DFT results

1. Sn3Sr5 [I4/mcm]: DFT-r2SCAN (remark: the structure isn't fully relaxed) unit-cell edge length a 8.607 angstrom, unit cell dimension c 16.436 angstrom; vs experiment: a = 8.54, c = 16.06 Å (diffraction)
2. amorphous form of InGaZnO4, Ga atom (with a share of the trapped electrons; neighbours O at 1.89, 1.89 and 2.02 Å; nearest metal Zn at 2.38 Å; 1.96 Å from the defect) at an O vacancy (charge 0; the missing O was bonded to 1 In, 1 Ga and 2 Zn; nearest metals Zn at 1.5 Å, Ga at 2.0 Å, Zn at 2.3 Å, In at 2.9 Å and Ga at 3.3 Å): r2SCAN ΔSCF (remark: not checked against measurements; a learned potential made the glass) Ga 2p core-level shift (CLS) from the mean Ga binding energy in the pristine film -0.62 eV
3. bare monoclinic HfO2(001), etch step *HfF3 + HF(g) → *HfF3-F + H (on 1 OH) (HF splitting its H-F bond; once the site has reacted with 3 HF), 1.06 nm² cell: RPBE//r2SCAN+rVV10 (remark: not checked against measurements; the surface is metastable, as it has a lower form) E_ads before reaction (negative = bound) -0.39 eV, reaction energy from the separated reactants to the product -0.77 eV
4. bare TiN(100), reaction RuCp2 → C10H9Ru* + H* (by C-H scission, with the H going to the surface's N; RuCp2 = bis(cyclopentadienyl)ruthenium) at a full inhibitor layer of aniline (bound by aniline → C6H6N* + ½ H2; 4.5 per nm²), less one molecule per cell,, 1.78 nm² cell, gas at 10 Pa: transition-state theory on optB88-vdW//r2SCAN+rVV10 (remark: not checked against measurements; with estimated vibrations) log10 of the surface reaction rate constant relative to the adsorbed state, k in s⁻¹, T = 250 °C -10.7
5. clean Si(001)-2×1, reaction C2H2(g) → C2H2* (addition to dangling bonds; one C atom bonds to each site) at the two atoms of one dimer (bare Ge and bare Ge), 2.36 nm² cell: RPBE//r2SCAN+rVV10 (remark: not checked against measurements) E_ads before reaction (negative = bound) -0.09 eV, reaction energy relative to the separated reactants -1.24 eV
6. a-InGaZnO (In:Ga:Zn = 5:1:3), O vacancy (charge +1; the missing O was bonded to 1 Ga and 2 Zn; nearest metals Ga at 1.8 Å, Zn at 2.0 Å, Zn at 2.2 Å, In at 2.9 Å and Ga at 3.4 Å): LAK on r2SCAN geometries (remark: not checked against measurements; a learned potential made the glass; this form is never the stable one in HSE06) overall ESR hyperfine broadening from In, Ga and H nuclei (standard deviation σ) 37.6 mT, standard deviation of the complete electron paramagnetic resonance line shape from hyperfine coupling to all indium, gallium and hydrogen nuclei but the single largest contributor 7.6 mT, PR_spin (fraction of cell, ≈170 atoms) 0.066
7. GaP, N at an interstitial site, ground-state configuration along the migration path: DFT-PBEsol (remark: not checked against measurements) minimum eigenvalue of the elastic dipole tensor P(q = -1), electron chemical potential at the VBM (positive for a defect that expands the host) -0.5 eV, second-largest principal value of the elastic dipole tensor Pij at q = -1 with the Fermi level at the valence band edge (positive sign for expansion) 3.3 eV, largest principal elastic dipole component, q = -1, Fermi level referenced to and set at the VBM (positive sign for lattice dilation) 11.4 eV
8. gas-phase reaction Al(N(CH3)2)I2 → AlI2 + N(CH3)2: r2SCAN+rVV10//PBE0-D3(BJ) (remark: not checked against measurements) molar reaction enthalpy at 298 K 344.7 kJ mol⁻¹